Cu2Sb2Se5 (P-3m1), isolated sheet, layer count 1 | PET-MAD-S 1.6 (machine-learned potential) (remark: doubtful: it includes the strain energy of another functional's geometry) | E_form: -0.16 eV per atom
chalcopyrite copper indium diselenide, point defect Cd_In, 1/8 substitution | DFT (PBEsol) | lattice parameter a: 5.745 Å | cell parameter along the c axis: 11.65 Å | average distance from the impurity site to the 4 nearest atoms: 2.619 Å | volume change per atom: -0.330 %
alpha-vanadium pentoxide (Pmmn), (010)-oriented surface, t_film = 11.6 Å | PW91 | ionization energy: 6.43 eV
CrTaO4 (chromium tantalate) (Cmmm) | DFT (PBE) | density of states N(E) averaged over approximately E_F ± 0.2 eV: 0.095 states/eV per atom | DOS spin polarization near E_F: 98.18 % | largest single-site spin moment (m_max): 2.786 Bohr magnetons
δ-titanium nitride, (110)-oriented surface, t_film = 7.4 Å | DFT (PBE) | density of states N(E) averaged over approximately E_F ± 0.2 eV: 0.509 states/eV per atom
TiO2 (titanium dioxide) (P3221) | DFT (PBE) | volume per atom: 20.2 Å³/atom [observed: TiO2 (P42/mnm): volume 10.39 Å³/atom (300 K, diffraction)]
alpha-germanium selenide, isolated sheet, 4 ML | rev-vdW-DF2 | cleaving energy: 0.49 J m-2
Al2Te3 (aluminum telluride) (R3), point defect V_Te^0 (site 1 of 4), supercell size: 30 atoms, chemical potential limit: Al-rich | rev-vdW-DF2 | formation enthalpy: 0.66 eV
PbZnO2 (P21/m), (010) surface, 9.2 Å film | r2SCAN meta-GGA (remark: doubtful: the cells may differ in a second way, such as a distortion that only some of them made, so their differences needn't come from the stated change) | conduction band minimum below the vacuum level: 2.62 eV
ordered TiSi0.5Ge0.5, (010)-oriented film, around 7 Å in thickness, indices relative to the ordered structure's axes, outermost Ge exchanged for Pb | DFT (PBEsol) | average nearest-neighbour interatomic distance: 2.619 Å | thickness t measured between outermost atomic centres: 6.448 Å | d_NN between a substituted site and the rest of the film: 2.983 Å
Mo4S3Se2Te3 (Cm) | PBE+D3(BJ) | lattice parameter a: 26.51 Å | b: 3.308 Å | cell parameter along the c axis: 5.679 Å | volumetric mass density: 6.886 g/cm^3 | average nearest-neighbour interatomic distance: 2.497 Å | ∠(a, c) of the conventional cell: 98.78 °
B2 CoFe | SevenNet-0 (machine-learned potential) | volume per atom: 11.5 Å³/atom [observed: volume 11.66 Å³/atom (diffraction)]
TiAl2 (Cmmm) | DFT (PBEsol) | volume per atom: 15.6 Å³/atom [observed: volume 16.09 Å³/atom (diffraction)]
gamma-GaSe (R3m), neutral Ga-on-Se antisite (site 1 of 2), 52-atom cell | PBE+D3 | net spin magnetization integrated over the cell: 0.992 Bohr magnetons | largest single-site spin moment (m_max): 0.307 Bohr magnetons
In3P2As (I-4m2), (100) surface, 4.2 Å film | DFT (PBEsol) | surface energy per unit area: 0.53 J m-2
ZrSnS4 (Pc), point defect Sn_Zr^0, 24-atom supercell | r2SCAN meta-GGA | avg. 1NN radial relaxation around the defect (+ outward, − inward): 0.050 Å | largest host-atom relaxation distance: 0.170 Å